First-principles data

Calculations on Sc₂Rh₅AlB₂ (#127) with HSE yield a calculated gap between the highest occupied and lowest unoccupied levels of 0.000 eV.

With r²SCAN, we obtain for neutral Coᵢ in CaCoOS (#36) (32-atom cell) a net μ_spin per cell of 3 μB and a largest local magnetic moment (spin contribution) of 2.266 μB.

Calculations on SnPtO₄ (#109) with HSE yield a calculated energy gap of 2.67 eV.

With GGA-PBEsol, we obtain for Te(Br) in Cs₂AgBiBr₆ (#139) (1 in 18) (remark: doubtful: the moment doesn't fit the electron count, so bands are partly filled on this k-mesh) a net μ_spin per cell of 0.574 μB and a largest local magnetic moment (spin contribution) of 0.226 μB.

With HLE17, we obtain for FePt₂Ni (#12) a magnetic moment of 1.18 Bohr magnetons per atom.

Calculations on the (112̄0) facet of KIrF₆ (#166) (7.6 Å film) with DFT-LDA (remark: doubtful: it includes the strain energy of another functional's geometry) yield a surface energy γ of 0.24 J/m².

With HSE, we obtain for the (112̄0) facet of CoCu₂Al₃ (#156) (5.4 Å film) a calculated energy gap of 0.00 eV.

With MS2, we obtain for a neutral Zr-on-Nb antisite (site 1 of 2) in ZrNb3C4 (R-3m) (32-atom cell, from the pure elements) (remark: doubtful: it includes the strain energy of another functional's geometry) an E_form of -0.71 eV.

Calculations on neutral V(O) (3-fold site) in BaTi₂Nb₂O₆ (#123) (33-atom cell, from the pure elements) with r²SCAN+D3(BJ) yield an E_form of 6.12 eV.

With DFT-LDA, we obtain for Rh substituting for Co in ZrIrCo4 (F-43m) (1 in 16) a N(E) within ~0.4 eV of EF of 1.379 states/eV per atom, a near-EF spin polarization of -48.70 %, a net μ_spin per cell of 21.71 μB and a largest local magnetic moment (spin contribution) of 1.378 μB.

Calculations on the (112̄0) facet of MgCdHg₃S₅ (#160) (6.2 Å film) with HSEsol yield an E_vac − E_VBM of 6.30 eV.

Calculations on Rh substituting for Co in AuCoS2 (P63/mmc) (1 in 8) with PET-OMat-S+D3(BJ) (machine-learned potential) yield a substitution energy E_sub of 0.12 eV.

With vdW-DF-C09, we obtain for the (001) facet of SrMg₂Pt (#63) (12.2 Å film) a N(E) within ~0.2 eV of EF of 0.430 states/eV per atom.

Calculations on neutral V(Mg) in MgSc₃Au₂ (#26) (24-atom cell) with r²SCAN yield a N(E) within ~0.4 eV of EF of 0.740 states/eV per atom.

Calculations on P(Sn) in pyrite-type SnO₂ (#205) (1 in 8) with r²SCAN yield a calculated widest band gap in the vicinity of the Fermi level of 1.020 eV and a calculated gap between the highest occupied and lowest unoccupied levels of 0.000 eV. Measurements on undoped SnO2 (rutile, P42/mnm) find a band gap of 3.8 eV (powder, UV-vis-NIR diffuse reflectance).

Calculations on the (001) facet of CaRuGa₂ (#62) (8.8 Å film) with r²SCAN yield a mean nearest-neighbour distance of 2.572 angstrom, a z_max − z_min of the slab's atomic positions of 7.420 angstrom and a shortest interatomic distance of 2.454 angstrom.

With rVV10, we obtain for P(S) in InGaSSe (#12) (1 in 6) (remark: doubtful) a net μ_spin per cell of 0.333 μB and a largest local magnetic moment (spin contribution) of 0.107 μB.

Calculations on CsLiCdO₂ (#12) with MS2 yield a calculated widest band gap in the vicinity of the Fermi level of 1.816 eV and a calculated gap between the highest occupied and lowest unoccupied levels of 1.816 eV.

With MACE-MPA-0 (machine-learned potential), we obtain for V₃Pt₅ (#38) a ΘD (elastic) of 317.7 K.

Calculations on a 2D sheet of TiS₂ (#160) (3 layers) with rev-vdW-DF2 (remark: doubtful: the smearing may have much effect on the result) yield an E_vac − E_VBM of 6.39 eV.

With HSE, we obtain for LaYPdCu (F-43m) a N(E) within ~0.2 eV of EF of 0.619 states/eV per atom.

With HISS, we obtain for the (112̄0) facet of RuCo₃ (#187) (3.8 Å film) (remark: doubtful) an electron work function of 4.43 eV.

With HSE, we obtain for Ru5Ir4 (I4/mmm) a N(E) within ~0.2 eV of EF of 0.738 states/eV per atom.

Calculations on F(O) (2-fold site) in Bi₂WO₆ (#136) (1 in 24) with r²SCAN (remark: doubtful) yield a substitution energy E_sub of -0.48 eV.

With EAM (force field), we obtain for Co2PdNi (P-6m2) an atomic volume of 12.2 Å3/atom.

Calculations on K₅AuP₂ (#166) with HISS+SOC yield a calculated direct band gap of 2.192 eV.

Calculations on neutral Al(Sb) in Al₅AsSb₄ (#82) (40-atom cell) with HSE yield a calculated widest band gap in the vicinity of the Fermi level of 1.191 eV.

With vdW-DF-C09, we obtain for the (001) facet of Pt₂Ni (#141) (17.1 Å film) a magnetic moment of 0.46 Bohr magnetons per atom.

Calculations on the (001) surface of Au3Cu2 (Immm) (7.5 Å film) with GGA-PBEsol yield a calculated energy gap of 0.00 eV.

With HSE, we obtain for La(Sr) (site 2 of 2) in Sr₃ScFe₂O₉ (#164) (1 in 9) (remark: doubtful: it includes the strain energy of another functional's geometry) a substitution energy E_sub of -3.69 eV.

With HSE, we obtain for neutral Oᵢ in SrPd₆Si₄ (#187) (33-atom cell, from the pure elements) (remark: doubtful: it includes the strain energy of another functional's geometry) an E_form of -1.88 eV.

Calculations on the (110) facet of Cd₃HgSe₄ (#26) (11.3 Å film) with vdW-DF-cx yield a CBM depth below vacuum of 4.68 eV.